How well do first-principles methods describe Lu3Ni6Si2 (Im-3m)?

Lattice constant a: lab: 8.659 Å | calculated: PBE 8.653 Å